First-principles data

In₃GaAl₂N₆ (No. 146), neutral antisite aluminum on the indium sublattice (Al_In), 24-atom supercell by HISS → calculated widest band gap in the vicinity of the Fermi level 2.824 eV, calculated E_LUMO − E_HOMO 2.824 eV
InPS₂Se₂ (No. 1), tin on the indium site (Sn_In), sublattice concentration 1/6 by WC → calculated widest band gap in the vicinity of the Fermi level 0.881 eV, calculated E_LUMO − E_HOMO 0.000 eV
SrLaFeSnO₆ (No. 7), antimony on the tin site (Sb_Sn), sublattice concentration 1/4 by HISS (remark: not the ground state; doubtful: the cell isn't fully relaxed) → calculated widest band gap in the vicinity of the Fermi level 2.685 eV, calculated E_LUMO − E_HOMO 2.685 eV, net magnetic moment of the simulation cell (spin only) 19 Bohr magnetons, highest spin moment of any atom 4.240 Bohr magnetons
LuVO₄ (No. 63) by HSE → calculated widest band gap in the vicinity of the Fermi level 4.864 eV, calculated E_LUMO − E_HOMO 4.864 eV [experiment: LuVO4 (I41/amd): band gap = 3.76 eV (optical absorption)]
Mg₂GeO₄ (No. 227), gold on the germanium site (Au_Ge), sublattice concentration 1/8 by r²SCAN+D3(BJ) → calculated widest band gap in the vicinity of the Fermi level 2.479 eV, calculated E_LUMO − E_HOMO 1.116 eV [experiment: Mg2GeO4 (spinel, Fd-3m): optical gap = 5.1 eV (film, spectroscopic ellipsometry)]
InGa₂Al₄P₇ (No. 44), neutral vacancy on the phosphorus sublattice (V_P) (site 6 of 7), 28-atom supercell by r²SCAN → calculated widest band gap in the vicinity of the Fermi level 0.815 eV, calculated E_LUMO − E_HOMO 0.000 eV
cation-ordered rock-salt Li₃NbO₄, sulfur on the oxygen site (S_O) (next to 3 Li and 3 Nb), sublattice concentration 1/16 by mTASK → calculated widest band gap in the vicinity of the Fermi level 4.295 eV, calculated E_LUMO − E_HOMO 4.295 eV
Mg3Cd2ZnS6 (P3m1), Ga substituting for Zn, 1 in 4 by LDA (remark: doubtful: the moment doesn't fit the electron count, so bands are partly filled on this k-mesh) → calculated widest band gap in the vicinity of the Fermi level 1.036 eV, calculated E_LUMO − E_HOMO 0.000 eV
TiVO₄ (No. 2), sulfur on the oxygen site (S_O) (site 3 of 4), sublattice concentration 1/24 by HISS (remark: doubtful) → calculated widest band gap in the vicinity of the Fermi level 3.431 eV
ordered ZnS₀.₅Se₀.₃₇₅Te₀.₁₂₅ (No. 156) by HSE → calculated widest band gap in the vicinity of the Fermi level 1.171 eV, calculated E_LUMO − E_HOMO 1.171 eV
ordered Sr₀.₇₅Ca₀.₂₅HfO₃ (No. 6), zirconium on the hafnium site (Zr_Hf) (site 1 of 2), sublattice concentration 1/8 by B3LYP → calculated widest band gap in the vicinity of the Fermi level 6.102 eV, calculated E_LUMO − E_HOMO 6.102 eV
Ca3Ga2O6 (I4/mmm) by B3LYP → calculated widest band gap in the vicinity of the Fermi level 3.451 eV, calculated E_LUMO − E_HOMO 3.451 eV
alpha-NiMoO₄ (No. 12) by PBE0-1/3 → calculated widest band gap in the vicinity of the Fermi level 5.604 eV, calculated E_LUMO − E_HOMO 5.604 eV, highest spin moment of any atom 1.753 Bohr magnetons [experiment: optical gap = 2.81 eV (powder, UV-Vis diffuse reflectance), ordered moment = 1.45 μB (for Ni, 1.5 K, neutron powder diffraction)]
InHS (No. 2), neutral lithium in an interstitial position (Liᵢ), 24-atom supercell by TASK → calculated widest band gap in the vicinity of the Fermi level 2.009 eV, calculated E_LUMO − E_HOMO 0.000 eV
CrSbS3 (Pnma), Br substituting for S (next to 2 Cr and 1 Sb), 1 in 24 by HSE (remark: doubtful: the moment doesn't fit the electron count, so bands are partly filled on this k-mesh) → calculated widest band gap in the vicinity of the Fermi level 1.319 eV, calculated E_LUMO − E_HOMO 0.000 eV, net magnetic moment of the simulation cell (spin only) 24 Bohr magnetons, highest spin moment of any atom 3.085 Bohr magnetons [experiment: undoped CrSbS3 (Pnma): band gap = 0.9 eV (resistivity against temperature)]
NbOI₃ (No. 5), bromine on the iodine site (Br_I) (site 3 of 3), 16.7% Br-doped by HSE → calculated widest band gap in the vicinity of the Fermi level 1.577 eV, calculated E_LUMO − E_HOMO 1.577 eV